CdS [F-43m], on the lattice of CdSe by GW (G0W0@PBE) → calculated energy band gap 1.58 eV; vs measured: unstrained CdS (P63mc): band gap = 2.4 eV (295 K)
Hf$_{2}$TiN$_{3}$ [C2/m, #12], -1% uniaxial strain along [001] by PBEsol → calculated energy band gap 0.00 eV
CoPt$_{3}$GeSi$_{3}$ [Pm, #6] by SevenNet-0 (machine-learned potential) → Voigt–Reuss–Hill shear modulus 32.54 GPa, Hill-averaged Young's modulus 91.56 GPa, VRH Poisson's ratio 0.407, longitudinal sound velocity v$_{l}$ (polycrystalline) 4.293 km s⁻¹, transverse elastic wave velocity in the polycrystal 1.702 km s⁻¹, Debye temperature from elastic constants 233.8 K
trigonal Se, +6.75% shear strain between [1-100] and [0001] by HSE06 → calculated E$_{g}$ (direct) 0.982 eV; vs measured: unstrained Se (P3221): smallest direct gap = 1.95 eV (at an unstated temperature)
Si2GeSn [P3m1] by GFN1-xTB (tight binding) (remark: without LO-TO splitting) → highest phonon wavenumber at q = 0 (without LO–TO splitting) 375 cm^-1
Cu$_{2}$ScAlO$_{4}$ [P$\bar{3}$m1, #164] by PBE → calculated E$_{g}$ (direct) 2.274 eV
BaZrSi3O9 [P-6c2] by HSEsol → calculated E$_{g}$ (direct) 6.427 eV
SrCaRuO$_{4}$ [I4mm, #107] by PBEsol → atomic volume 12.8 Å3/atom
PbGa [I-4m2] by LDA → electronic DOS in a window of about ±0.2 eV centered on the Fermi energy 0.605 states/eV per atom, avg. Fermi velocity v$_{F}$ 10.08 10⁵ m/s
NaBaZrBiO6 [F-43m], +2.4% biaxial strain in the (001) plane, other dimensions held by HSE06@PBE → calculated E$_{g}$ (direct) 2.367 eV
HfSiO$_{4}$ [Cmmm, #65] by HSE06 → calculated energy band gap 3.56 eV; vs measured: HfSiO4 (amorphous): band gap = 6.0 eV
wurtzite AlAs [P63mc] by LDA → atomic volume 22.6 Å3/atom; vs measured: AlAs (F-43m): volume = 22.67 Å³/atom (diffraction)
K$_{3}$LiO$_{2}$ [Pn$\bar{3}$m, #224] by PBEsol → atomic volume 18.8 Å3/atom
ScTiGa2O6 [R3] by PBEsol → electronic DOS in a window of about ±0.2 eV centered on the Fermi energy 0.513 states/eV per atom, spin polarisation of the electronic states near the Fermi level 97.34 %, largest atomic spin magnetic moment 0.787 μB
Ge$_{3}$Si$_{3}$N$_{8}$ [C2, #5], +1% uniaxial strain along [100] by PBEsol+D3(BJ) (remark: doubtful) → orientationally averaged effective hole mass (harmonic average) 1.408 mₑ
HfTi$_{2}$O$_{6}$ [C2, #5] by r2SCAN (remark: doubtful: it includes the strain energy of another functional's geometry) → ΔH$_{f}$ -3.32 eV/atom
MgCdHg$_{2}$Te$_{4}$ [Pmm2, #25] by r2SCAN → calculated energy band gap 0.64 eV
KCu$_{3}$S$_{2}$ [C2/m, #12] by PBEsol → ΔH$_{f}$ -0.50 eV/atom
L12 PtAu3 [Pm-3m], -0.5% uniaxial strain along [111] by r2SCAN → E(ε) − E(0) 0.144 meV per atom, longitudinal stress in uniaxial tension (+) or compression (−) -0.479 GPa
AgCoO$_{2}$ [R$\bar{3}$m, #166], -0.75% uniaxial strain along [0001] by r2SCAN → calculated E$_{g}$ (direct) 1.363 eV
ScTaMo$_{2}$ [P2/m, #10], +2% biaxial strain in the (001) plane, other dimensions held by PBE → calculated energy band gap 0.00 eV
RhCu [Cm, #8] by PET-OMat-S (machine-learned potential) → ΔH$_{f}$ 0.08 eV/atom
trigonal molybdenum rhenium sulfide (Mo2ReS6) [P3m1], ε_biax = -1.5% in the (0001) plane by PBE+D3(BJ) → atomic volume 16.9 Å3/atom
SnZnSSe [P-6m2] by rev-vdW-DF2 → atomic volume 29.0 Å3/atom